{"formula": "yttrium(III) chloride", "sg": "P63/m", "case": "P = 3 GPa", "xc": "MACE-MPA-0 (machine-learned potential)", "atomic volume [Å³/atom]": 23.0, "lab value": "YCl3 (C2/m) at ambient pressure: volume = 31.05 Å³/atom (diffraction)"}
{"formula": "hafnium orthosilicate", "sg": "F-43m", "xc": "PET-MAD-S 1.6+D3(BJ) (machine-learned potential)", "atomic volume [Å³/atom]": 22.8, "lab value": "HfSiO4 (I41/amd): volume = 10.73 Å³/atom (diffraction)"}